- Zn5Se4Te (I-4m2), -1% biaxial strain in the (100) plane: DFT-HSE06 (remark: without LO-TO splitting) highest phonon wavenumber at q = 0 (without LO–TO splitting) 238 cm⁻¹
- Ba₂ZrSnO₆ (barium zirconium tin oxide) (Fm3̄m), under an applied pressure of 3 GPa: DFT-PBEsol (remark: without LO-TO splitting) highest phonon wavenumber at q = 0 (without LO–TO splitting) 793 cm⁻¹
- Co8SnGe (C2/m): MACE-MPA-0 (machine-learned potential) average volume per atom 14 Å3/atom
- TiTe₄ (titanium telluride) (P4/mcc): vdW-DF-cx average volume per atom 29 Å3/atom
- NaBrF₂ (P6₃/mmc): DFT (LDA) theoretical lowest direct bandgap 1.304 eV
- Ba2HfOS3 (Immm): DD-r2SCANH theoretical band gap 3.1 eV
- RaAu₂Br₆ (radium gold bromide) (Immm): DFT-PBEsol Debye temperature ΘD from the average sound velocity 117.4 K
- Hf₂Nb₂CN₂ (Imm2): MACE-MPA-0 (machine-learned potential) average volume per atom 13 Å3/atom
- Hf-Pd-Hg compound Hf₄PdHg (P4/mmm): DFT-r2SCAN (remark: doubtful) unit cell dimension c 11.52 angstrom
- ScInGeAl (P1̄): DFT-r2SCAN density of states within about 0.4 eV of the Fermi energy 0.374 states/eV per atom, highest Γ-point phonon frequency of the simulation cell 274.8 cm⁻¹
- Ba2LuPO6 (Fm-3m), +0.8% biaxial strain in the (001) plane: DFT-r2SCAN static dielectric constant κ 22
- gamma-GaSe (R3m), +1.6% uniaxial strain along [11-20], other dimensions held: BEEF-vdW (remark: doubtful: the differences between the cells may be largely numerical noise or rounding) lowest optical phonon frequency at Γ (imaginary shown as negative) 48.21 cm⁻¹
- CsCuF₅ (cesium copper fluoride) (C2/m), constrained to the CsAgF₅ lattice: vdW-DF (remark: doubtful) density of states within about 0.2 eV of the Fermi energy 1.271 states/eV per atom
- Ag2Se (P212121): DFT-r2SCAN average volume per atom 20 Å3/atom; vs expt.: volume 19.86 Å³/atom (290 K, diffraction)
- Ti-Ni-Cu-Al compound TiNiCuAl (F4̄3m), under an applied pressure of 8 GPa: SCAN density of states within about 0.2 eV of the Fermi energy 0.458 states/eV per atom, mean Fermi speed 3.496 10⁵ m/s
- Rb₂TlAsO₄ (Imm2): DFT-PBEsol Debye temperature ΘD from the average sound velocity 193.5 K
- Pt-Pd-Cu compound PtPd₂Cu (P4/mmm): PET-MAD-S 1.6 (machine-learned potential) bulk modulus B0 189 GPa
- ZnIn₂SnN₄ (zinc indium tin nitride) (I4̄2m): DFT (LDA) lowest optical phonon frequency at Γ (imaginary shown as negative) 123.3 cm⁻¹
- RbMgSbCl₆ (P312): DFT-r2SCAN (remark: without LO-TO splitting) highest phonon wavenumber at q = 0 (without LO–TO splitting) 292 cm⁻¹
- ZnHfO3 (R-3): r2SCAN+D3(BJ) theoretical band gap 4.7 eV
- YGaN₂ (yttrium gallium nitride) (P4̄m2): AM05 (remark: without LO-TO splitting) highest phonon wavenumber at q = 0 (without LO–TO splitting) 597 cm⁻¹
- BaAuSi (barium gold silicide) (Pmma), constrained to the SrAuSi lattice: optPBE-vdW (remark: doubtful) density of states within about 0.2 eV of the Fermi energy 0.361 states/eV per atom
- Zr₂CdC (zirconium cadmium carbide) (P6₃/mmc): DFT-PBEsol bulk modulus B0 113 GPa
- Mo2Al (Fmmm): EAM (force field) (remark: doubtful: it relaxed to a cell whose proportions differ from the given one's by over 8%) average volume per atom 16 Å3/atom
- ordered Cs₀.₅K₀.₅BeBr₃ (Cm): DFT-r2SCAN d_min(Br–first shell) 2.147 angstrom, longest Br–neighbour distance in the first coordination sphere 2.292 angstrom
- Hf-Co compound HfCo₅ (Cmmm): DFT-HSE06 (remark: doubtful: the cell isn't fully relaxed) E_f -0.2 eV/atom
- Mg3ZnSe4 (P-43m): DFT-HSE06 theoretical lowest direct bandgap 3.206 eV
- ZrTi₂S₂Se₄ (C2): r2SCAN+rVV10 E_f -1.5 eV/atom
- Ni₂InF₈ (nickel indium fluoride) (C2/m), constrained to the Pd₂InF₈ lattice: r2SCAN+rVV10 mean NN distance 1.910 angstrom, average distance from the Ni site to its 4 nearest neighbors 1.900 angstrom
- Ti2W (I4/mmm), +3% biaxial strain in the (001) plane: EAM (force field) average volume per atom 17 Å3/atom
- MgSiO3 post-perovskite (Cmcm), +2.25% shear strain between [010] and [100]: HISS theoretical lowest direct bandgap 8.631 eV, strain energy 1.053 meV per atom, shearing stress 1.879 GPa; vs expt.: unstrained MgSiO3 (enstatite, Pbca): band gap 8.8 eV (300 K, normal-incidence specular reflectance)
- Ruddlesden-Popper Ba₂SnO₄ (I4/mmm): rigid-ion Morse (force field) average volume per atom 16 Å3/atom; vs expt.: volume 16.17 Å³/atom (diffraction)